Q: What does LDA (VWN) give for FeCoAl (space group P6_3/mmc)?
A: The net moment is 0.97 μB per atom.

Task: estimate the LMBJ result for CrRuP (space group Pnma) (at 5 GPa).
Answer: net moment 0.00 μB per atom

Task: estimate the GAM result for NiMoO3 (space group R-3).
Answer: net moment 0.21 μB per atom

Q: What does DFT-PBEsol give for K2MnGeF6 (space group R-3)?
A: The net moment is 0.50 μB per atom.

Q: What does HISS give for FePtPd14 (space group Amm2)?
A: The net moment is 0.61 μB per atom.

Task: estimate the r2SCAN+rVV10 result for WVSSe2Te (space group P3m1) (on the lattice of WMoSSe2Te).
Answer: net moment 0.17 μB per atom

Q: What does HISS give for Mn2CrGeS6 (space group R3)?
A: The net moment is 1.20 μB per atom.

Q: What does DFT-PBEsol give for ScNi5 (space group P6/mmm)?
A: The net moment is 0.22 μB per atom.

As measured, unstrained Ca2FeMoO6 (monoclinic double perovskite, P21/c) has a saturation moment per atom of 0.37 μB (ceramic, SQUID magnetometry).
Task: estimate the DFT (r2SCAN) result for Ca2FeMoO6 (space group P4/mmm) (on the lattice of Sr2FeMoO6) (remark: doubtful).
Answer: net moment 0.40 μB per atom

Q: What does DFT-PBEsol give for 2H-cuprous chromite (+1.5% biaxial strain in the (0001) plane, other dimensions held)?
A: The net moment is 0.75 μB per atom.

Q: What does DFT (r2SCAN) give for CsKMoBr6 (space group F-43m)?
A: The net moment is 0.22 μB per atom.

Q: What does DFT-PBEsol give for LiTi3O6 (space group Cm)?
A: The net moment is 0.09 μB per atom.

Task: estimate the DFT-PBEsol result for RuCo2GeSi2 (space group Amm2).
Answer: net moment 0.22 μB per atom

Task: estimate the HSE06+D3(BJ) result for ordered VNbS2.5Se1.5 (space group Pm) (spins ferromagnetic).
Answer: net moment 0.30 μB per atom

Q: What does DFT-PBEsol give for CrAl4 (space group I4/m) (spins ferromagnetic)?
A: The net moment is 0.09 μB per atom.

Q: What does SOGGA11 give for CuIn4MnSe8 (space group R3m)?
A: The net moment is 0.28 μB per atom.

Task: estimate the hybrid DFT (HSE06) result for Os3Ge (space group Pm-3m).
Answer: net moment 0.57 μB per atom

Q: What does DFT (LDA) give for CoAg2CuIn2 (space group P3m1)?
A: The net moment is 0.17 μB per atom.

Q: What does PBE+U give for LiTl2CoF6 (space group C2/c)?
A: The net moment is 0.00 μB per atom.

Q: What does MGGAC give for TaTi2O6 (space group P-31m) (P-31m order with 33% unlike pairs)?
A: The net moment is 0.11 μB per atom.

Task: estimate the HISS result for TaCo2 (space group Fd-3m) (+1.5% biaxial strain in the (001) plane, other dimensions held).
Answer: net moment 1.44 μB per atom

Task: estimate the DFT (LDA) result for MnPt5 (space group Cmmm).
Answer: net moment 0.72 μB per atom

Task: estimate the DFT-PBEsol result for NaFeF6 (space group R-3).
Answer: net moment 0.38 μB per atom

Q: What does OFR2 give for YCo3Ni2 (space group P6/mmm) (spins parallel)?
A: The net moment is 0.80 μB per atom.